Calculations on an atomically thin sheet of tungsten diselenide with PBEsol yield an electron affinity χ of 3.47 eV.
With rigid-ion Morse (force field), we obtain for ordered Mg0.5Zn0.5O (R3m, no. 160) (biaxially strained by +2.4% in the (0001) plane) a mean atomic volume of 12.2 Å³ per atom.
Calculations on Ag3 K3 P2 (Pmmm, no. 47) with PBEsol yield a volumetric mass density of 2.841 g/cc, a mean nearest-neighbour distance of 2.751 Å, a lattice parameter a of 4.328 Å, a lattice parameter b of 5.466 Å, a unit cell dimension c of 12.42 Å and an average first-shell bond length around the K site of 3.419 Å.
With RPBE, we obtain for CaCu5-type LaNi5 (P6/mmm) a magnetization M of 0.25 μ_B/atom.
Calculations on ordered Cd0.5Hg0.5BeS2 (P3m1, no. 156) ([0001] axis strained uniaxially by -0.75%) with PBEsol (remark: without LO-TO splitting) yield an ω_max(Γ) of 618 cm⁻¹.
With r2SCAN, we obtain for tetragonal perovskite potassium niobate ([110] axis strained uniaxially by -0.75%) (remark: doubtful) a hole eff. mass (directional harmonic avg.) of 1.496 m₀.
With PET-OMat-S (machine-learned potential), we obtain for Cu1 Fe1 La4 O8 (Cmmm, no. 65) (biaxially strained by +1.6% in the (010) plane) an E_strained − E_unstrained of 6.578 meV per atom and an average of the two in-plane principal stresses (tension taken as positive) of 4.402 GPa.
With PBEsol, we obtain for Na2 Ni1 O2 (Immm, no. 71) ([100] axis strained uniaxially by +3%) a mean atomic volume of 12.4 Å³ per atom. In the lab, unstrained Na2 Ni1 O2 (Cmc21) shows a volume of 11.84 Å³/atom (diffraction).